Computed values

Within MACE-MPA-0 (machine-learned potential), InScO3 [R3c] is found to have an elastic stiffness coefficient c44 of 70.87 GPa, an isotropic Poisson ratio (VRH) of 0.308, a polycrystalline longitudinal sound velocity of 6.857 km s⁻¹, a transverse acoustic velocity vT in polycrystalline form of 3.614 km s⁻¹ and a Debye temperature ΘD from the average sound velocity of 516.6 K.
cubic SrCa3 [Pm-3m] was studied in DFT (LDA), where its K0 equals 23 GPa.
rhombohedral Pt2Cu3 [R-3m] was studied in EAM (force field), where its elastic stiffness coefficient c44 equals 40.58 GPa.
Within DFT-PBE, a neutral Li vacancy (site 2 of 2) in rhombohedral Li2TaNbO6 [R3] (40-atom cell) is found to have a total spin moment per cell of 0.998 μ_B and a largest on-site spin moment of 0.090 μ_B.
Within DFT-PBE, trigonal Si2CGe [P3m1] is found to have an average DOS within approximately ±0.2 eV of the Fermi level of 0.238 states/eV per atom and an average band velocity magnitude at EF of 5.359 10⁵ m/s.
The (10-10) surface plane of trigonal TaNbN2 [P-3m1] (7.6 Å film) was studied in DFT-PBE, where its average DOS within approximately ±0.2 eV of the Fermi level equals 0.487 states/eV per atom.
A Sn substitutional on Al in cubic Cs2AgAlCl6 [Fm-3m] (1 in 4) was studied in DFT-r2SCAN, where its energy of substitution equals 2.67 eV.
orthorhombic Cu3Sn [Pmmn] was studied in DFT-PBE, where its average DOS within approximately ±0.4 eV of the Fermi level equals 0.275 states/eV per atom.
Within DFT (LDA), the (11-20) surface plane of rhombohedral Ga4AlP2As3 [R3m] (3.9 Å film) is found to have a mean nearest-neighbour distance of 2.327 Å, a film thickness measured between the outermost atomic centers of 2.549 Å and a shortest interatomic contact of 2.264 Å.
The (110) surface plane of orthorhombic FeNiB2 [Amm2] (4.1 Å film) was studied in DFT-PBEsol, where its average DOS within approximately ±0.2 eV of the Fermi level equals 0.653 states/eV per atom, its spin polarization around the Fermi energy equals -35.08 % and its largest on-site spin moment equals 1.133 μ_B.
Within DFT-PBE, tetragonal YScInN3 [I4mm] is found to have a Debye temperature ΘD from the average sound velocity of 569.6 K.
Within DFT-PBEsol, hexagonal LaThIr6B4 [P6/mmm] is found to have a mean atomic volume of 13.7 Å³ per atom.
Neutral Li at an interstitial site in monoclinic In3Ga2As5 [Cm] (30-atom cell) was studied in DFT-r2SCAN, where its maximum host-atom displacement Δr_max equals 0.102 Å.
Within HSE06@PBE, a S substitutional on Se (next to 1 Bi and 2 Sb) in a sheet of BiSbSe2Te (1 in 8) (remark: doubtful) is found to have an electron affinity (EA) of 4.37 eV.
monoclinic AgAlSSe [Cc] was studied in HSE03, where its theoretical Eg^dir equals 2.344 eV.
rutile GeO2 [P4_2/mnm] was studied in DFT-PBE, where its theoretical Eg^dir equals 1.821 eV. When it is measured, the band gap is 4.68 eV (rutile, 10 K, optical absorption).